Simulation summary

## silver gold selenide (Ag3AuSe2) [R-3c], using the Na3AuSe2 cell parameters
hybrid DFT (HSE06) results
theoretical band gap: 1.77 eV
measured: unstrained Ag3AuSe2 (I4132): band gap = 0.9 eV (powder, diffuse reflectance)

## In7PAs6 [R3m], external pressure of 2 GPa
HISS+SOC results
theoretical band gap: 0.98 eV